Computed values

Q: What does hybrid DFT (HSE06) give for SrGeF6 in R-3, no. 148?
A: The electron band mass is 0.61 m₀.

Task: estimate the DFT (r2SCAN) result for Ga2Al2Sc3N7 in R3m, no. 160.
Answer: electron band mass 0.50 m₀

Q: What does DFT-PBEsol give for AlPd2Si in P2_1/c, no. 14?
A: The E_f is -0.74 eV atom⁻¹.

Q: What does DFT (r2SCAN) give for SnMn3 in Pm-3m, no. 221 (remark: not the ground state)?
A: The ρ is 7.057 g/cm³, the average nearest-neighbor distance is 2.868 Å, the lattice parameter a is 4.056 Å and the avg. NN distance at the Sn site (12 neighbors) is 2.868 Å.

Task: estimate the DFT-PBEsol result for Zn5CdSe4Te2 in P31m, no. 157 (+1.6% (0001) biaxial strain, out-of-plane dimension fixed).
Answer: reciprocal of the direction-averaged inverse hole effective mass 0.212 m₀, total energy per atom referenced to zero strain 4.738 meV/atom and mean in-plane stress σ∥ (positive = tensile) 2.008 GPa

Q: What does DFT (r2SCAN) give for ZnIrF6 in R-3?
A: The G_Hill is 24.05 GPa, the E_Hill is 59.74 GPa, the single-crystal elastic constant C11 is 58.94 GPa, the single-crystal elastic constant C12 is 11.42 GPa, the single-crystal elastic constant C13 is 36.61 GPa and the single-crystal elastic constant C33 is 90.97 GPa.

Task: estimate the rSCAN result for beta-Fe2PO5 (remark: not the ground state).
Answer: electronic density of states near the Fermi level (within about 0.4 eV) 0.150 states/eV per atom, spin polarisation near the Fermi level -99.79 % and largest local magnetic moment (spin contribution) 3.965 μ_B
Measurements on Fe2PO5 (Pnma) find an ordered moment of 4.22 μB (for Fe, the larger of two iron sites, at 12.1 K).

Q: What does DFT-PBEsol give for Sn4AgPd in P4/mmm, no. 123 (remark: without LO-TO splitting)?
A: The highest Γ-point phonon frequency is 154 cm^-1.

Task: estimate the HSE06+D3 result for TiHf2SSe5 in P3m1, no. 156 (ε_biax = +1.5% in the (0001) plane).
Answer: lattice parameter a 3.714 Å, c 18.57 Å, ρ 6.228 g/cm³, average nearest-neighbor distance 2.607 Å, minimum first-shell distance around Se 2.582 Å and longest Se–X distance (X = first-shell neighbor) 2.667 Å

Q: What does PET-OMat-S (machine-learned potential) give for CSe2 in Cmce, no. 64 (remark: doubtful: it includes the strain energy of another functional's geometry)?
A: The energy relative to the Pbcn phase is -1.37 meV/atom.

Q: What does DFT (r2SCAN) give for Sn6V2Nb in C222, no. 21?
A: The ρ is 8.229 g/cm³, the average nearest-neighbor distance is 2.903 Å, the lattice parameter a is 5.331 Å, the lattice parameter b is 9.200 Å, the c is 7.464 Å and the mean radius of the first coordination shell around the tin site is 3.146 Å.

Task: estimate the DFT (r2SCAN) result for Co2TaB in P2_1/c, no. 14.
Answer: bulk modulus K 297 GPa

Q: What does hybrid DFT (HSE06) give for tongbaite (Cr3C2)?
A: The electronic density of states near the Fermi level (within about 0.4 eV) is 0.381 states/eV per atom.

Q: What does MS1 give for CoIr9Ru2 in P4/mmm, no. 123 (ε_biax = +2.4% in the (001) plane) (remark: doubtful)?
A: The net magnetic moment μ is 0.14 Bohr magnetons per atom.

Task: estimate the r2SCAN+D3(BJ) result for CuF3 in C2/m, no. 12.
Answer: lattice parameter a 5.007 Å, lattice parameter b 8.661 Å, c 4.689 Å, ρ 4.203 g/cm³, average nearest-neighbor distance 1.901 Å and β angle of the conventional unit cell 110.5 degrees

Task: estimate the SCAN+rVV10 result for fcc Ar in Fm-3m (remark: doubtful).
Answer: reciprocal of the direction-averaged inverse hole effective mass 2.239 m₀